LiLuPtSn (F-43m, No. 216) by SG4 → calculated direct gap Eg,dir 1.399 eV
CuC2NH2Br (P-1, No. 2) by DD-RSH-CAM → calculated energy band gap 3.86 eV
ReFePd (P3m1), on the lattice of ReFeNi by r2SCAN+SOC → electronic density of states near the Fermi level (within about 0.2 eV) 0.848 states/eV per atom
Mg2GeO4 (Fd-3m) by PET-OMAD-S (machine-learned potential) → lowest zone-center optical phonon frequency (negative if imaginary) 187.7 cm⁻¹
Li2Zn3Al (R-3m, No. 166) by PET-MAD-S 1.6 (machine-learned potential) → formation energy per atom -0.20 eV per atom
ordered AuMg0.5Zn0.5 (P4/mmm, No. 123), constrained to the Au2AgZn lattice by LAK (remark: doubtful) → mean Fermi velocity ⟨vF⟩ 11.85 10⁵ m/s
Mg3TaIr4 (P4/mmm) by BEEF-vdW → formation energy per atom -0.57 eV per atom
LaNi3Ag2 (Cmmm, No. 65) by DFT (PBEsol) (remark: without LO-TO splitting) → top zone-centre optical mode 283 cm⁻¹
ZrSe2Br2 (C2/m), -2.4% biaxial strain in the (001) plane by DD-RSH-CAM+SOC → calculated direct gap Eg,dir 2.526 eV
NaNbS2 (P63/mmc, No. 194) by DFT-LDA → volume 16.9 Å³ per atom [lab value: volume 17.81 Å³/atom (diffraction)]
La4Ga2O (I4/mmm) by DFT (PBEsol) → unit-cell edge length a 4.831 Å, cell length c 15.88 Å, crystal density 6.373 g/cm^3, mean nearest-neighbour distance 2.698 Å
SnZrSe4 (I-4, No. 82) by DFT (PBEsol) (remark: without LO-TO splitting) → top zone-centre optical mode 266 cm⁻¹
Li2SiSeS2 (Cc, No. 9) by hybrid DFT (HSE06) → calculated energy band gap 4.26 eV
alpha-Ga2O3 (R-3c, No. 167), (10-10) in-plane biaxial strain of -3.6%, no out-of-plane cell relaxation by DFT (PBEsol) → ε(0) 12.5 [lab value: Ga2O3 (alpha, corundum, R-3c): static permittivity 18.01 (film, along c, 300 K, infrared ellipsometry with LST relation)]
TaPt2Ni (I4/mmm, No. 139) by hybrid DFT (HSE06) → electronic density of states near the Fermi level (within about 0.2 eV) 0.308 states/eV per atom, mean Fermi velocity ⟨vF⟩ 6.676 10⁵ m/s
ZrCoNiSi2 (I-4m2) by r2SCAN+SOC → net spin moment 0.26 Bohr magnetons per atom
BeCd2S3 (I-4m2, No. 119) by PET-OMAD-S (machine-learned potential) → B0 69 GPa
Cd4HgZnTe6 (P3m1) by DFT (r2SCAN) → volume 34.2 Å³ per atom
ordered Hg0.25Zn0.75Te (P3m1, No. 156) by r2SCAN+SOC (remark: doubtful: it includes the strain energy of another functional's geometry) → formation energy per atom -0.45 eV per atom
Sc2AgSn (Fm-3m) by rev-vdW-DF2 (remark: without LO-TO splitting) → top zone-centre optical mode 210 cm⁻¹
MgBiO3 (R-3, No. 148), -2% equibiaxial strain in (10-10) by MACE-MPA-0 (machine-learned potential) (remark: without LO-TO splitting) → top zone-centre optical mode 597 cm⁻¹
Ca2AuCu (Amm2) by HSEsol+SOC → calculated energy band gap 0.00 eV
MgK2ZnF6 (Fm-3m) by DFT-LDA → formation energy per atom -3.25 eV per atom
Hf2Cr3Mn (R-3m, No. 166), uniaxial strain ∥ [11-20]: +2.4% by r2SCAN+rVV10 → electronic density of states near the Fermi level (within about 0.2 eV) 0.578 states/eV per atom, strain energy Es 5.402 meV/atom, uniaxial stress (+ tensile, − compressive) 5.069 GPa